Simulation summary

Within DFT-PBEsol, luzonite AlAs<sub>4</sub>Ga<sub>3</sub> in P-43m, cubic is found to have a bulk modulus B of 70 GPa.
AgBaAs in P-6m2 was studied in DFT (LDA), where its E<sub>f</sub> equals -0.79 eV/atom.
purple gold (Al<sub>2</sub>Au) was studied in WC, where its electronic DOS in a window of about ±0.2 eV centered on the Fermi energy equals 0.303 states/eV per atom and its average Fermi velocity equals 10.88 10⁵ m/s.
Within DFT-PBEsol, indium gallium nitride (In<sub>3</sub>GaN<sub>4</sub>) in P-4m2, tetragonal is found to have a bulk modulus B of 145 GPa.
Within DFT (LDA), AsGaPSc in R3m, rhombohedral is found to have an elastic stiffness coefficient c<sub>44</sub> of 0.23 GPa.
Within SevenNet-l3i5 (machine-learned potential), rutile-type IrO<sub>2</sub> is found to have a cell volume per atom of 11.0 Å^3/atom. In experiments on IrO2 (P42/mnm), the volume is 10.68 Å³/atom (diffraction).
delafossite CuLaO<sub>2</sub> was studied in DFT-PBE, where its calculated direct gap E<sub>g</sub>,dir equals 2.510 eV.
mercury gallium telluride (HgGa<sub>2</sub>Te<sub>4</sub>) in I-4, tetragonal (with the lattice vectors of HgIn<sub>2</sub>Te<sub>4</sub>) was studied in DFT-PBEsol, where its harmonic average of the effective mass of holes over crystal directions equals 0.154 mₑ.